- monoclinic RbPaOBr4 (#12): r²SCAN+rVV10 volume 31.1 Å³/atom
- monoclinic Ba8AgGe2 (#12): r2SCAN volume 44.0 Å³/atom
- EuMn2Sb2 (P-3m1): r²SCAN+rVV10 volume 26.7 Å³/atom [experiment: volume 27.71 Å³/atom (diffraction)]
- tetragonal CeThPt6 (#123): r2SCAN volume 18.4 Å³/atom
- triclinic C16H11BrN2O3 (#2): r²SCAN+rVV10 volume 10.1 Å³/atom
- tetragonal FeRuIr2 (#139): r2SCAN volume 13.6 Å³/atom
- Th5Sb4As (R-3m): r²SCAN+rVV10 volume 30.9 Å³/atom
- PdTl2 (I4/mcm): r2SCAN volume 22.5 Å³/atom [experiment: volume 21.58 Å³/atom (diffraction)]
- monoclinic La3SbAsO (#11): r²SCAN+rVV10 volume 29.9 Å³/atom
- orthorhombic RbGd2CuSeS3 (#63): r2SCAN volume 24.7 Å³/atom
- monoclinic Na2LiGdI6 (#5): r²SCAN+rVV10 volume 36.3 Å³/atom
- tetragonal Ti4MoAu3 (#123): r2SCAN volume 16.8 Å³/atom
- Sc3FeRu2 (P4/mmm): r2SCAN volume 16.6 Å³/atom
- YbOsO3 (Cmcm): r2SCAN volume 11.3 Å³/atom
- Rb2KNaCl4 (Imma): r²SCAN+rVV10 volume 30.3 Å³/atom
- monoclinic Rh2GeSi (#11): r2SCAN volume 14.4 Å³/atom